Formula & Space group & System & Theory & Remark & Result & expt. \\
\hline
vanadium aluminium carbide MAX phase & P6_3/mmc & +1.5% axial strain in the [1-100] direction & PET-MAD-S 1.6 (machine-learned potential) & - & energy relative to the unstrained cell 2.278 meV/atom; uniaxial stress, positive in tension 4.105 GPa & - \\
AlAgZr2 & I4/mmm & in the Zr2ZnAl lattice & DFT (r2SCAN) & - & resistivity times mean free path, ρλ (in the basal plane) 9.551 10⁻¹⁶ Ω m² & - \\
Al2Co2Ge & C2/m & - & PBEsol+DMFT & - & largest lasting moment of a d shell in the paramagnet 0.139 μB; largest instantaneous moment of a d shell 1.332 μB; mass enhancement of the quasiparticles 1.303 & - \\
Au4Rb6BrCl & I4/mmm & - & hybrid DFT (HSE06) & - & theoretical smallest direct gap 1.474 eV; hole mass (harmonic mean over directions) 0.315 m_e; shear modulus (Hill average) 7.59 GPa; Young's modulus (Hill average) 19.10 GPa; elastic constant C11 22.61 GPa; elastic constant C12 9.61 GPa & - \\
Pt2NbMg & P4/mmm & - & r2SCAN-L & doubtful & mean Fermi velocity 5.629 10⁵ m/s & - \\
Au2Fe2La3 & C2/m & - & PET-OMat-S (machine-learned potential) & - & volume 24 Å³ per atom & - \\
SnC (tin monocarbide) & P3m1 & biaxially strained by +1.6% in the (0001) plane & DFT (r2SCAN) & - & lowest optical phonon at the zone centre (negative if imaginary) 38.01 cm⁻¹ & - \\
cubic dimagnesium silicide & - & biaxially strained by +1% in the (110) plane & WC & - & energy relative to the unstrained cell 1.630 meV/atom; mean in-plane stress, positive in tension 1.267 GPa & - \\
AuGaS2 & R-3m & - & DFT (r2SCAN) & doubtful: two programs disagree under PBEsol & lattice constant c 21.49 Å & - \\
ZnMg3Cd2Te6 & P1 & - & PET-OMat-S (machine-learned potential) & - & energy of formation -0.7 eV per atom & - \\
In2Y2Se5S & Cm & -4.5% axial strain in the [001] direction & r2SCAN+D3(BJ)-ATM & - & energy relative to the unstrained cell 10.22 meV/atom; uniaxial stress, positive in tension -2.357 GPa & - \\
Cd2PbSeS2 & Cm & - & DFT (LDA) & doubtful: it includes the strain energy of another functional's geometry & energy of mixing from PbCd2S3 and PbCd2Se3 in the Imm2 structure -2.035 meV/atom & - \\
TiHfZn2O6 & R3 & - & DFT (r2SCAN) & - & theoretical band gap 3.5 eV & - \\
Al2Mg2Se3Te2 & P-3m1 & - & PET-OMAD-S+D3(BJ) (machine-learned potential) & - & lowest optical phonon at the zone centre (negative if imaginary) 32.43 cm⁻¹ & - \\
V2CGe & R-3m & - & SevenNet-0 (machine-learned potential) & - & energy of formation -0.5 eV per atom & - \\
ZnCdS2 & R3m & - & DFT (PBEsol) & without LO-TO splitting & top optical phonon 325 cm⁻¹ & - \\
ScAgSn2 & P4/mmm & - & PET-OMAD-S (machine-learned potential) & - & energy of formation -0.4 eV per atom & - \\
Ta2NbIr & Fm-3m & - & DFT (r2SCAN) & - & resistivity at 300 K 14 μΩ cm & - \\
Ga2SeS & R3m & +0.5% axial strain in the [1-100] direction & SevenNet-l3i5+D3(BJ) (machine-learned potential) & without LO-TO splitting & top optical phonon 313 cm⁻¹ & unstrained GaSe0.5S0.5 (alloy, layered hexagonal, P63/mmc): highest zone-centre phonon 340 cm⁻¹ (Raman spectroscopy) \\
HgAg2O4 & I4_1/a & - & evGW@r2SCAN & - & theoretical smallest direct gap 1.847 eV & - \\
TiZrHfTeS5 & P1 & - & HSEsol+SOC & doubtful: it includes the strain energy of another functional's geometry & energy of mixing from HfZrTiS6 and HfZrTiTe6 in the P312 structure 8.136 meV/atom & - \\
In2ZnMg3 & P4/mmm & - & hybrid DFT (HSE06) & - & volume 22 Å³ per atom & - \\
Zn3CdSe4 & R3m & +2.4% biaxial strain parallel to (11-20), zero out-of-plane strain & PET-OMAD-S (machine-learned potential) & - & energy relative to the unstrained cell 11.11 meV/atom; mean in-plane stress, positive in tension 2.989 GPa & - \\
MgAl2Te4 & P-42m & - & PET-OMat-S (machine-learned potential) & - & bulk modulus 30 GPa & - \\
TaV2TiC4 & R3m & - & DFT (r2SCAN) & - & lattice constant a 3.034 Å; lattice constant c 29.46 Å; density 8.033 g/cm³; mean distance to the nearest neighbour 2.128 Å & - \\
Ca2Pd3Ge & R-3m & - & DFT (LDA) & - & density of states within about 0.2 eV of the Fermi level 0.364 states/eV per atom & - \\
Ag4KCs3O4 & P1 & - & SevenNet-l3i5 (machine-learned potential) & - & energy of formation -0.8 eV per atom & - \\
Ni2Cu2Al & I4/mmm & - & PET-OMat-S (machine-learned potential) & - & elastic constant C44 116.7 GPa; Poisson's ratio (Hill average) 0.375; longitudinal speed of sound in a polycrystal 5.279 km/s; transverse speed of sound in a polycrystal 2.359 km/s; elastic Debye temperature 349.6 K & - \\
MnIr2 & Cmmm & - & DFT (PBEsol) & without LO-TO splitting & top optical phonon 227 cm⁻¹ & - \\
GdTaO4 (gadolinium orthotantalate) & P2/c & - & PET-OMat-S (machine-learned potential) & without LO-TO splitting & top optical phonon 780 cm⁻¹ & - \\
Ta3As5 & Cmcm & - & hybrid DFT (HSE06) & doubtful: this method may have relaxed the cell to another structure than the given one & volume 21 Å³ per atom & - \\
NiPtZr4 & P4/mmm & - & DFT (r2SCAN) & - & volume 19 Å³ per atom & - \\